crystal & space group & case & theory & remark & resistivity from phonons at 300 K (in the basal plane) [μΩ cm] & resistivity from phonons at 300 K (along c) [μΩ cm] & electron-phonon coupling constant λ & electrons' mean free path at 300 K [nm] & expt. \\
\hline
LaPt$_{5}$ intermetallic & P6/mmm & - & PBEsol & - & 29.75 & 13.79 & 0.429 & 5.226 & - \\
vanadium selenide (VSe) & P6$_{3}$/mmc & at the lattice parameters of VP & PBEsol & - & 30.36 & 14.98 & 0.495 & 4.341 & - \\
gamma-TiAl & P4/mmm & - & r²SCAN & - & 14.51 & 26.38 & 0.383 & 6.117 & TiAl (phase not stated): resistivity 48.5 μΩ cm (fused sample) \\
211 MAX phase V$_{2}$AlC & - & - & PBEsol & - & 12.56 & 47.51 & 0.263 & 7.987 & resistivity 25 μΩ cm (211 MAX phase, 300 K), resistivity 80 μΩ cm (polycrystal, 295 K, four-probe) \\
RuO2 & P42/mnm & - & r²SCAN & - & 31.07 & 36.70 & 0.662 & 5.511 & resistivity 50 μΩ cm, resistivity 36 μΩ cm (along c, 295 K, AC four-probe) \\
H-phase Ti$_{2}$AlN & - & - & PBEsol & - & 16.56 & 22.43 & 0.266 & 8.686 & resistivity 25 μΩ cm (ceramic), resistivity 34.3 μΩ cm (211 MAX phase, 300 K, sample b, residual resistivity ratio 2.8) \\
hcp Mg & P63/mmc & at 8 GPa & r²SCAN & - & 3.452 & 3.016 & 0.175 & 34.58 & Mg (P63/mmc) at ambient pressure: resistivity 3.94 μΩ cm (single crystal, along c, 300 K), electron–phonon coupling constant 0.35; Mg (hcp, P63/mmc) at ambient pressure: resistivity 4.5 μΩ cm (in the basal plane, 293 K) \\
LuAuGe & P63mc & - & PBEsol & doubtful & 56.67 & 127.9 & 0.156 & 18.32 & resistivity 90 μΩ cm (polycrystal, 300 K) \\
zirconium titanium carbide (ZrTi$_{2}$C$_{3}$) & P$\bar{3}$m1 & - & PBEsol & - & 15.59 & 13.70 & 0.199 & 19.66 & - \\
ε-ZrH2 & I4/mmm & at 4 GPa & PBEsol & - & 11.46 & 10.94 & 0.176 & 18.36 & - \\
hcp Li & P63/mmc & - & PBEsol & - & 9.962 & 10.04 & 0.365 & 10.37 & Li (Im-3m): resistivity 8.55 μΩ cm (273 K, conductivity); Li (bcc, Im-3m): resistivity 8.55 μΩ cm (273 K); Li (phase not stated): electron–phonon coupling constant 0.4 (recommended thermodynamic lambda) \\
B1 YSe & - & +1% equibiaxial strain in (001) & PBEsol & - & 36.94 & 31.00 & 0.877 & 3.173 & - \\